DFT results

compound, symmetry, system, theory, result, expt.
SrHgO2, "R-3m, #166", -, r2SCAN+U, energy of formation -1.92 eV per atom, -
CoMnFe2O6, "R3, #146", -, HSE06 hybrid DFT, volume 9.8 Å³ per atom, -
Rb4PdC16Br6, "Pm, #6", -, "a learned potential, on a structure that the potential relaxed and DFT didn't", "volume by a learned potential, on a structure that it relaxed and DFT didn't 19.34 Å³ per atom; formation energy by a learned potential, on a structure that it relaxed and DFT didn't -0.619 eV per atom; energy above rivals by a learned potential, on a structure that it relaxed and DFT didn't 30 meV per atom", -
C14 ScMn2, -, treated as non-magnetic, r2SCAN meta-GGA, shear modulus 23 GPa; Young's modulus 67 GPa, -
Mn3ScCr2O9, "P63cm, #185", -, r2SCAN meta-GGA, largest atomic moment 3.07 μB; magnetisation 0.75 T; lead of parallel spins over the best other order -87 meV per magnetic atom, -
cubic perovskite LaGaO3, -, -, r2SCAN meta-GGA, net moment 0.00 μB per atom, -
SiC3H9Cl, "P21/m, #11", -, r2SCAN+D4, theoretical least direct gap 6.44 eV, -
AgBiSnSe3, "P3m1, #156", -, r2SCAN+rVV10, density 7.33 g/cm³; energy above competing phases 25 meV/atom; cohesive energy 3.24 eV/atom, -
Ta3NiN, "Cmcm, #63", -, r2SCAN meta-GGA, net moment 0.00 μB per atom, -
Ni2MnTeO6, "R3, #146", -, r2SCAN meta-GGA, net moment 0.00 μB per atom, -
Mn2Ni4InSn, "P4mm, #99", -, r2SCAN meta-GGA, density 8.68 g/cm³; energy above competing phases 113 meV/atom; cohesive energy 3.98 eV/atom; states at Fermi level 0.49 per eV per atom, -
Ga5As3Te3, "Cm, #8", -, GGA-PBE, net moment 0.00 μB per atom, -
Li2CrO3, "P2/c, #13", -, r2SCAN+U, largest atomic moment 1.55 μB; magnetisation 0.00 T; lead of parallel spins over the best other order -35.6 meV per magnetic atom, -
K2CoO3, "Cmcm, #63", -, HSE06 hybrid DFT, largest atomic moment 2.09 μB; magnetisation 0.00 T; lead of parallel spins over the best other order -31 meV per magnetic atom, -
CuAlS2, P3m1, -, r2SCAN+rVV10, net moment 0.00 μB per atom, -
LuAlO3, R3c, -, GGA-PBE, volume 10.4 Å³ per atom, -
Ce3Si2B12, Cmmm, compare: elements, GGA-PBEsol, band gap in PBEsol 0.00 eV, -
VOClF, "Ima2, #46", -, r2SCAN+U, volume 16.9 Å³ per atom, -
Ba2OCl2, "Ibam, #72", -, r2SCAN+rVV10, volume 28.4 Å³ per atom, -
LiOH, "P63mc, #186", -, r2SCAN+rVV10, volume 8.8 Å³ per atom, LiOH (P4/nmm): volume 9.08 Å³/atom (diffraction)
CsLaZnTe3, "Cmcm, #63", -, r2SCAN meta-GGA, density 5.01 g/cm³; energy above competing phases -5 meV/atom; cohesive energy 3.52 eV/atom, "density 5.248 g/cm³ (orthorhombic, 153 K, calculated from X-ray cell)"
Li3IrTe6, R-3m, -, r2SCAN+D4, density 6.18 g/cm³; energy above competing phases 141 meV/atom; states at Fermi level 0.10 per eV per atom, -
LuOF, P4/nmm, -, vdW-DF-cx, energy of formation -3.81 eV per atom, -
CrSCl, Pmmn, -, GGA-PBE, theoretical band gap 0.47 eV, -